Computed values

r²SCAN with HSE06 band edges gives a Si dopant on an Al site in InAlO3 in #194 (at the allowed chemical potentials that minimize its formation energy) a formation energy with the Fermi level at midgap of 0.07 eV.

DFT-r2SCAN predicts that brannerite-type magnesium metavanadate has a mean atomic volume of 11 Å^3/atom. When it is measured, the volume is 11.28 Å³/atom (diffraction).

r²SCAN+rVV10 with HSE06 band edges gives a S dopant on a N site in hexagonal antiperovskite Ba3SbN in #194 an Ec − ε(+/0) of 0.01 eV.

DD-RSH-CAM gives interstitial H in MgCuP in Pnma an ε(+/0) − Ev of 0.50 eV and an Ec − ε(+/0) of 0.00 eV.

DFT-r2SCAN gives the (110) surface of Y3HfN4 in #65 (outermost layer half a plane of Y, subsurface 2 N) a surface energy σ of 2.2 J m⁻².

DFT-r2SCAN gives the (310) surface of cubic LaTiO3 in Pm-3m (ending in 2 O over LaTiO) a work function Φ of 2.3 eV.

r²SCAN with HSE06 band edges predicts that the Be vacancy in CdBe2Se3 in #43 (8a site at (0, 0, 0.5)) (remark: further charges may be stable) has an unpaired electron number in the q = -1 state of 1 and an unpaired electron number in the q = -2 state of 0.00.

r²SCAN+rVV10 with HSE06 band edges predicts that interstitial Si in Ca2SiSe4 in Pnma has an emission linewidth at 300 K for electron capture by the +2 charge state of 0.34 eV.

DFT-r2SCAN gives the (011) surface of Ag2PbGeS4 in #40 (outermost layer Pb2S, subsurface 2 S and, on the other side, outermost layer S, subsurface Ge) a mean surface excess energy per unit area of 0.44 J m⁻² and an average tensile surface stress (τ11 + τ22)/2 of -0.1 N/m.

DFT-r2SCAN gives the (112) surface of Sr2Cu3O4Cl2 in #139 (outermost layer Sr, subsurface CuO2Cl2, from the bulk band edges) an ionization energy of 3.4 eV.

DFT-r2SCAN predicts that the neutral Ir vacancy in Ca2MnIr3Ge4 in #115 (2g (0, 0.5, 0.63), iridium-rich growth) has an energy of formation of 1.1 eV.

r²SCAN+rVV10 predicts that the (10-10) surface of CaLa2Se3 in P-3m1 (ending in half a plane of CaSe over LaSe) has a surface energy σ of 1.1 J m⁻².

DFT-r2SCAN gives a self-trapped electron in Zn2GeSiP4 in I-4 (remark: no self-trapped carrier was found) a trapping energy of 0.00 eV.

r²SCAN with HSE06 band edges gives the Al vacancy in MgAl2SiN4 in #121 an ε(2−/3−) − Ev of 3.40 eV and an Ec − ε(2−/3−) of 1.09 eV.

r²SCAN+rVV10 with HSE06 band edges predicts that antisite Cu on the Ga sublattice in CuGaTeSe in #9 has an unpaired electron number in the q = -1 state of 1 and an unpaired electron number in the q = -2 state of 0.00.

r²SCAN with HSE06 band edges predicts that a Ni dopant on a Hf site in tetragonal strontium hafnate (remark: The perfect crystal gains by a distortion that a defect or a carrier set off in another calculation, so it is probably unstable at 0 K, and these numbers are for the undistorted form) has a zero-phonon line for electron capture in charge state -1 of 3.66 eV, a relaxation energy for electron capture in charge state -1 of 1.18 eV, an average vibrational quantum for electron capture by a centre of charge -1 of 74 meV, a lower bound on the HR factor for electron capture at charge -1 of 16.0, a classical ΔEb for nonradiative electron capture at charge -1 of 1.30 eV and a vertical emission energy for radiative electron capture by the -1 state of 2.48 eV.